First-principles data

formula; symmetry; case; theory; remark; result; expt.
C16H28CuN2O2; C2/c; -; MS-PBEl; -; largest local spin magnetic moment μ_spin 0.616 Bohr magnetons; -
FeLa2O5Sr; I4/mcm; -; DFT (r2SCAN); -; largest local spin magnetic moment μ_spin 3.500 Bohr magnetons; -
MnPb4; Fmmm; ε_biax = -2% in the (001) plane; DFT-PBEsol; not the ground state; "largest local spin magnetic moment μ_spin 3.289 Bohr magnetons; E_strain 8.347 meV per atom; average in-plane stress (tensile positive) -2.297 GPa"; -
MnSnSr; P4/nmm; -; HSEsol; -; largest local spin magnetic moment μ_spin 4.319 Bohr magnetons; -
Cr5MgO8; F-43m; -; r2SCAN-L; -; largest local spin magnetic moment μ_spin 3.547 Bohr magnetons; -
GdPd2Sn3; Pbcm; -; PBE+U; -; largest local spin magnetic moment μ_spin 6.950 Bohr magnetons; -
MoTe8VW2; P3m1; ε_biax = -1.5% in the (0001) plane; hybrid DFT (HSE06); -; largest local spin magnetic moment μ_spin 1.394 Bohr magnetons; -
CrGa2O8Te; Cmmm; ε_biax = -2.4% in the (001) plane; hybrid DFT (HSE06); -; largest local spin magnetic moment μ_spin 2.104 Bohr magnetons; -
CaMnO3 (calcium manganite); Cmcm; -; hybrid DFT (HSE06); -; largest local spin magnetic moment μ_spin 2.768 Bohr magnetons; CaMnO3 (perovskite, Pnma): ordered moment 2.7 μB (for Mn, 97% of Mn as Mn4+)
Fe2Na2OSe2; I4/mmm; parallel spins; hybrid DFT (HSE06); -; largest local spin magnetic moment μ_spin 3.570 Bohr magnetons; Fe2Na2OSe2 (I4/mmm): ordered moment 3 μB (powder, for Fe, 57Fe Mössbauer hyperfine field extrapolated to 0 K)
GaMnRh2; Fm-3m; parallel spins; DFT-PBEsol; -; "largest local spin magnetic moment μ_spin 3.384 Bohr magnetons; density of states within about 0.4 eV of the Fermi energy 0.593 states/eV per atom; spin polarisation in the vicinity of the Fermi level 78.30 %"; -
TiHf2VO8; C222; -; HSEsol; -; largest local spin magnetic moment μ_spin 0.873 Bohr magnetons; -
C2CdFeO6; R-3; -; DFT-PBEsol; -; largest local spin magnetic moment μ_spin 3.485 Bohr magnetons; -
C6H8Cl6Cu2N4; P-1; ε_biax = -0.8% in the (001) plane; M11; not the ground state; largest local spin magnetic moment μ_spin 0.740 Bohr magnetons; -
S8TiVZr2; P-3m1; 2 GPa; rev-vdW-DF2; -; largest local spin magnetic moment μ_spin 1.092 Bohr magnetons; -
ScCr2AlO6; R3; +0.8% uniaxial strain along [0001]; MGGAC; -; largest local spin magnetic moment μ_spin 2.872 Bohr magnetons; -
NiSeO3 (nickel selenite); Pnma; under biaxial strain of -4.5% in the (001) plane, other dimensions fixed; DFT (r2SCAN); not the ground state; "largest local spin magnetic moment μ_spin 1.683 Bohr magnetons; E_strain 39.67 meV per atom; average in-plane stress (tensile positive) -14.44 GPa"; unstrained NiSeO3 (Pnma): ordered moment 2.11 μB (for Ni, 2.3 K, neutron powder diffraction)
Al2InS8Sr2V; P-42m; -; DFT (LDA); -; largest local spin magnetic moment μ_spin 1.750 Bohr magnetons; -
K2H4FeS2O10; P-1; -; PBEsol+U; -; largest local spin magnetic moment μ_spin 3.666 Bohr magnetons; -
HIMnO; Pmc2_1; under biaxial strain of -3% in the (010) plane, other dimensions fixed; hybrid DFT (HSE06); -; largest local spin magnetic moment μ_spin 4.564 Bohr magnetons; -
Cl2MnN3SSe; P-1; -; hybrid DFT (HSE06); -; largest local spin magnetic moment μ_spin 2.805 Bohr magnetons; -
Np2Te5; P4_2/nmc; uniaxially strained by +0.5% along [110]; DFT-PBEsol; doubtful: the k-mesh, or the interpolation on it, may be too coarse; largest local spin magnetic moment μ_spin 3.441 Bohr magnetons; -
F4MnZn; C2/c; -; SOGGA11; -; largest local spin magnetic moment μ_spin 4.662 Bohr magnetons; -
TaMnIr6; P4/mmm; spins 120° spiral; DFT-PBEsol; -; largest local spin magnetic moment μ_spin 2.869 Bohr magnetons; -